{"formula": "beta′-MoO3", "sg": "P21/c", "xc": "DFT (PBEsol)", "lattice parameter a [angstrom]": 7.253, "cell length b [angstrom]": 7.648, "unit cell dimension c [angstrom]": 10.67, "interaxial angle β in the conventional cell [degrees]": 132.6, "lab value": "a = 7.425 Å (neutron powder diffraction, on the paper's own axes)"}
{"formula": "Mo3W2NbC6", "sg": "P3m1", "xc": "r2SCAN meta-GGA", "lattice parameter a [angstrom]": 2.935, "unit cell dimension c [angstrom]": 17.04}